compound  symmetry  case  method  calculated band gap [eV]  measured
(001)-oriented monoclinic silver carbonate surface  -  9.8 Å thick film  HSE06@PBE  2.41  bulk Ag2CO3 (monoclinic, P21/m): band gap = 2.36 eV (powder, UV-vis diffuse reflectance)
(0001)-oriented 4H-germanium surface  -  H-terminated 6.6 Å slab  HSE  1.48  -
CaH$_2$O$_2$  P$\bar{3}$m1  atomically thin sheet, 2-layer slab  PBE+D3(BJ)  3.73  -
(0001)-oriented phenacite-type germanium nitride surface  -  6.2 Å thick film  HSE06@PBE  2.19  -
barium sulfide (BaS)  P6$_3$/mmc  -  HSE06@PBE  3.34  BaS (Fm-3m): optical gap = 3.88 eV (at an unstated temperature)
(010)-oriented monoclinic zirconium dioxide surface  -  5.2 Å thick film  HSE06@PBE  3.67  bulk ZrO2 (P21/c): band gap = 5.5 eV
In2AlAs3  I-4m2  (100) surface, 4.3 Å film  GGA-PBE  1.55  -
(010)-oriented TaMo$_4$ surface  Fmmm  9.1 Å thick film  LDA  0.00  -
(10$\bar{1}$0)-oriented beta-diplatinum silicide surface  -  22.5 Å thick film  LDA  0.00  -
Pb3SSe2SnTe  -  two-dimensional crystal  HSE06@PBE  1.50  -
WMoO$_6$  Pm  atomically thin sheet, 1 layer thick  rVV10  1.23  -
(11$\bar{2}$0)-oriented PbSiGe$_2$ surface  P3m1  6.3 Å thick film  LDA  0.00  -
GeSb2Te4  R3m  sheet, 1 layer  vdW-DF2  0.48  -
Na$_8$TeSeO$_{10}$  P1  -  HSE06@PBE  3.13  -
alpha-vanadium(V) oxide  Pmmn  -  LDA  1.57  optical gap = 2.3 eV (orthorhombic layered (Pmmn), single crystal, 300 K, transmission EELS)
sodium chloride (NaCl)  -  (110) slab, with a thickness of about 8 Å  HSE06@PBE  5.60  -